Calculated properties

When unstrained HfO2 (monoclinic, P21/c) is measured, the smallest direct gap is 5.61 eV (powder, 300 K, diffuse reflectance). When tetragonal HfO<sub>2</sub> (uniaxial strain ε = +1.2% along [001]) is calculated with DFT (PBEsol), the calculated smallest direct gap is 4.729 eV.
We ran PET-OMAD-S (machine-learned potential) on half-Heusler NbCoSb ((001) biaxial strain, ε = +2.4%) and found that its lowest optical phonon at the zone centre (negative if imaginary) is 165.9 cm⁻¹.
When a 2D slab of ordered W<sub>0.5</sub>Mo<sub>0.5</sub>S<sub>2</sub> (uniaxial ε = +1% along the shortest lattice translation) is calculated with HSE06@PBE, the calculated band gap is 2.35 eV.
We ran DFT (PBEsol) on Pt<sub>2</sub>Bi<sub>3</sub>As in P2<sub>1</sub>, no. 4 (keeping the Pt<sub>2</sub>Bi<sub>3</sub>P lattice) and found that its density of states within about 0.4 eV of the Fermi level is 0.314 states/eV per atom.
We ran TPSS on BiTaTe<sub>4</sub> in P-6m2, no. 187 and found that its density of states within about 0.2 eV of the Fermi level is 0.880 states/eV per atom.
When Rb<sub>4</sub>HCl<sub>3</sub> in P4/mmm, no. 123 is calculated with PBEsol+D3, the hole mass (harmonic mean over directions) is 1.786 m_e, the shear modulus (Hill average) is 8.09 GPa, the Young's modulus (Hill average) is 20.68 GPa, the elastic constant C11 is 26.44 GPa and the elastic constant C12 is 17.04 GPa.
We ran DFT (PBE) on AuIn<sub>2</sub>Sb<sub>2</sub> in P-3m1, no. 164 (at a pressure of 0.5 GPa) and found that its density is 8.728 g/cm³, its mean distance to the nearest neighbour is 3.152 Å, its shortest distance from Au to its first shell of neighbours is 2.852 Å, its longest distance from Au to its first shell of neighbours is 2.859 Å and its change in volume is -1.058 %.
We ran GFN1-xTB (tight binding) on Ge<sub>4</sub>Si<sub>3</sub>C<sub>3</sub> in R3m, no. 160 (at a pressure of 3 GPa) and found that its volume is 16.5 Å³/atom.
When YRu3Si2 in P6/mmm (+1.5% biaxial strain in the (10-10) plane) is calculated with PET-MAD-S 1.6 (machine-learned potential), the energy relative to the unstrained cell is 7.219 meV/atom and the mean in-plane stress, positive in tension is 4.994 GPa.
When Hf<sub>3</sub>Nb<sub>3</sub>Si<sub>2</sub> in R32, no. 155 is calculated with MACE-MPA-0 (machine-learned potential) (remark: without LO-TO splitting), the highest zone-center phonon is 212 cm-1.
We ran DFT (PBE) on CaCd<sub>2</sub>As<sub>2</sub> in P-3m1, no. 164 ((0001) biaxial strain, ε = -1.5%) (remark: doubtful: the gap is so narrow that the bands may be inverted) and found that its electron effective mass is 0.03 m_e.
We ran MACE-MPA-0 (machine-learned potential) on Sc3GaO6 in R32 (R32 order with 38% unlike pairs) and found that its energy relative to the R3 order is 0.316 meV/atom.